compound; symmetry; system; experiment; method; result
NbWS₂Se₂; P3m1; -; -; PBE+D3(BJ); "unit-cell parameter a 3.285 angstrom; lattice parameter c 12.35 angstrom"
Co-Fe compound CoFe; R3̄m; Cu-on-Fe substitution (Cu(Fe)), 1-in-16 replacement; -; GGA-PBEsol; "unit-cell parameter a 2.491 angstrom; lattice parameter c 12.08 angstrom; average distance from the impurity site to the 12 nearest atoms 2.476 angstrom; atomic volume change ΔΩ/Ω0 -0.192 %"
Sn₃S₄Se₂; Cm; -; -; PBE+D3(BJ); "unit-cell parameter a 19.34 angstrom; cell parameter along the b axis 3.727 angstrom; lattice parameter c 5.887 angstrom; mass density 5.027 g cm⁻³; mean NN distance 2.614 angstrom; β angle of the conventional unit cell 90.02 deg"
Hf₂ZrS₅Se; P3m1; vanadium-on-Hf substitution (next to 3 S and 3 Se), doped with 12.5% vanadium; -; r2SCAN+D3(BJ); "unit-cell parameter a 3.635 angstrom; lattice parameter c 17.72 angstrom; average distance from the impurity site to the 6 nearest atoms 2.506 angstrom; atomic volume change ΔΩ/Ω0 -1.322 %"
magnesium zinc oxide (MgZn₃O₄); P3m1; Cu-on-Mg substitution (Cu(Mg)), 1-in-4 replacement; -; GGA-PBEsol; "unit-cell parameter a 3.243 angstrom; lattice parameter c 10.40 angstrom; average distance from the impurity site to the 4 nearest atoms 1.981 angstrom; atomic volume change ΔΩ/Ω0 -0.158 %"
indium phosphide (InP); Cmc2₁; -; InP (cubic, F-43m): density = 4.79 g/cm³; GGA-PBE; "unit-cell parameter a 4.199 angstrom; cell parameter along the b axis 7.270 angstrom; lattice parameter c 6.889 angstrom; mass density 4.605 g cm⁻³; mean NN distance 2.573 angstrom; average distance between P and its 4 nearest neighbours 2.575 angstrom"
In₄PN₃; P4̄3m; Te-on-P substitution (Te(P)), 1-in-4 replacement; -; r²SCAN; "unit-cell parameter a 5.271 angstrom; average distance from the impurity site to the 4 nearest atoms 2.699 angstrom; atomic volume change ΔΩ/Ω0 2.446 %"
In2GaAlN4; Pm; -; -; GGA-PBE; "unit-cell parameter a 5.414 angstrom; cell parameter along the b axis 3.355 angstrom; lattice parameter c 5.917 angstrom; mass density 5.908 g cm⁻³; mean NN distance 1.982 angstrom; β angle of the conventional unit cell 90.23 deg"
indium gallium zinc oxide (InGaZnO₄); R3m; Cd-on-Ga substitution (Cd(Ga)), 1-in-4 replacement; -; GGA-PBEsol; "unit-cell parameter a 3.358 angstrom; lattice parameter c 25.80 angstrom; average distance from the impurity site to the 5 nearest atoms 2.129 angstrom; atomic volume change ΔΩ/Ω0 2.816 %"
La-Au compound LaAu; Cmcm; (001) biaxial strain, ε∥ = -0.5%; LaAu (Cmcm): a = 3.95, b = 11.2, c = 4.78 Å (on the paper's own axes); GGA-PBEsol; "unit-cell parameter a 3.912 angstrom; cell parameter along the b axis 11.31 angstrom; lattice parameter c 4.787 angstrom"
beta-Si3N4; P63/m; Ga substituting for Si, 8.33% Ga; -; GGA-PBEsol; "unit-cell parameter a 7.682 angstrom; lattice parameter c 2.929 angstrom; average distance from the impurity site to the 4 nearest atoms 1.871 angstrom; atomic volume change ΔΩ/Ω0 2.194 %"
tin germanide (Sn₃Ge₅); Pmc2₁; -; -; GGA-PBEsol; "unit-cell parameter a 4.247 angstrom; cell parameter along the b axis 7.364 angstrom; lattice parameter c 13.88 angstrom"
α-CaAlF₅; -; Pb-on-Al substitution (Pb(Al)), 1-in-4 replacement; -; GGA-PBE; "unit-cell parameter a 9.014 angstrom; cell parameter along the b axis 6.536 angstrom; lattice parameter c 7.699 angstrom; average distance from the impurity site to the 6 nearest atoms 2.238 angstrom; atomic volume change ΔΩ/Ω0 7.343 %"
Hf₄TiCN₄; Cm; -; -; GGA-PBE; "unit-cell parameter a 5.535 angstrom; cell parameter along the b axis 3.196 angstrom; lattice parameter c 13.12 angstrom"
LiPt; Pm-3m; -; -; GGA-PBE; unit-cell parameter a 2.950 angstrom
B2PN; -; sheet; -; GGA-PBEsol; "unit-cell parameter a 2.853 angstrom; mean NN distance 1.558 angstrom; separation of the outermost nuclei along the surface normal 0.000 angstrom; average distance between N and its 3 nearest neighbours 1.516 angstrom; average distance between P and its 3 nearest neighbours 1.806 angstrom"
tin zinc oxide (Sn₃ZnO₄); I4mm; Sb-on-Sn substitution (Sb(Sn)) (site 1 of 2), doped with 8.33% antimony; -; PBE+D3(BJ); "unit-cell parameter a 5.405 angstrom; average distance from the impurity site to the 4 nearest atoms 2.117 angstrom"
hafnium titanium carbide (Hf₃TiC₄); R3̄m; -; -; LDA; "unit-cell parameter a 3.191 angstrom; lattice parameter c 31.14 angstrom"
ruthenium iridium oxide (Ru₃IrO₈); P2/m; N-on-O substitution (N(O)) (site 4 of 4), doped with 3.12% nitrogen; -; LDA; "unit-cell parameter a 4.441 angstrom; cell parameter along the b axis 3.076 angstrom; lattice parameter c 8.884 angstrom; average distance from the impurity site to the 3 nearest atoms 1.886 angstrom; atomic volume change ΔΩ/Ω0 0.140 %"
Mg₂STe; P3m1; -; -; GGA-PBEsol; "unit-cell parameter a 4.293 angstrom; lattice parameter c 13.80 angstrom; mass density 3.141 g cm⁻³; mean NN distance 2.553 angstrom; minimum interatomic distance 2.432 angstrom"
Sb2S3; C2/m; P substituting for S (3-fold site), 1 in 18; -; PBE+D3(BJ); "unit-cell parameter a 14.07 angstrom; cell parameter along the b axis 3.795 angstrom; lattice parameter c 8.724 angstrom; average distance from the impurity site to the 3 nearest atoms 2.595 angstrom; atomic volume change ΔΩ/Ω0 -2.641 %"
Ga₂NP; R3m; C-on-P substitution (C(P)), 1-in-7 replacement; -; GGA-PBEsol; "unit-cell parameter a 3.450 angstrom; lattice parameter c 17.31 angstrom; average distance from the impurity site to the 4 nearest atoms 1.965 angstrom; atomic volume change ΔΩ/Ω0 -4.305 %"
Ga₂Al₂N₃As; Cm; -; -; LDA; "unit-cell parameter a 12.30 angstrom; cell parameter along the b axis 3.316 angstrom; lattice parameter c 5.734 angstrom; β angle of the conventional unit cell 116.6 deg"
hafnium zirconium oxide (HfZrO₄); Cmmm; Si-on-Hf substitution (Si(Hf)), 1-in-4 replacement; -; GGA-PBE; "unit-cell parameter a 6.826 angstrom; cell parameter along the b axis 6.805 angstrom; lattice parameter c 3.187 angstrom; average distance from the impurity site to the 6 nearest atoms 1.879 angstrom; atomic volume change ΔΩ/Ω0 -4.790 %"
BAlP₂; P4̄m2; Zn-on-Al substitution (Zn(Al)), 1-in-8 replacement; -; GGA-PBEsol; "unit-cell parameter a 3.443 angstrom; lattice parameter c 5.243 angstrom; average distance from the impurity site to the 4 nearest atoms 2.293 angstrom; atomic volume change ΔΩ/Ω0 -0.884 %"
Ti₂SiGe; -; film, in (010) orientation,, thickness: approx. 7 Å, indexing: ordered cell; -; GGA-PBEsol; "unit-cell parameter a 4.380 angstrom; cell parameter along the b axis 8.385 angstrom; mean NN distance 2.613 angstrom; separation of the outermost nuclei along the surface normal 5.617 angstrom"
indium gallium phosphide (InGaP₂); Pmn2₁; -; -; GGA-PBEsol; "unit-cell parameter a 3.988 angstrom; cell parameter along the b axis 8.016 angstrom; lattice parameter c 5.647 angstrom; mass density 4.535 g cm⁻³; mean NN distance 2.395 angstrom; minimum interatomic distance 2.351 angstrom"
1T-HfSe2; P-3m1; Cl substituting for Se, 1 in 18; -; r2SCAN+D3(BJ); "unit-cell parameter a 3.733 angstrom; lattice parameter c 6.224 angstrom; average distance from the impurity site to the 3 nearest atoms 2.693 angstrom; atomic volume change ΔΩ/Ω0 -0.750 %"
Pt-Pb compound PtPb₄; P4/nbm; -; a = 6.666, c = 5.978 Å (powder X-ray diffraction); GGA-PBEsol; "unit-cell parameter a 6.714 angstrom; lattice parameter c 5.886 angstrom; mass density 12.81 g cm⁻³; mean NN distance 2.897 angstrom; minimum interatomic distance 2.897 angstrom"
Sc₃BIn; R3̄m; -; -; r²SCAN; "unit-cell parameter a 6.622 angstrom; lattice parameter c 8.102 angstrom"
BiNb₂SbS₄; P3̄m1; P-on-S substitution (P(S)) (site 2 of 2), 1-in-16 replacement; -; GGA-PBE; "unit-cell parameter a 3.387 angstrom; lattice parameter c 17.45 angstrom; average distance from the impurity site to the 3 nearest atoms 2.489 angstrom; atomic volume change ΔΩ/Ω0 0.123 %"
scandium chloride (ScCl₃); -; nanosheet; -; GGA-PBE; "unit-cell parameter a 6.488 angstrom; separation of the outermost nuclei along the surface normal 2.858 angstrom"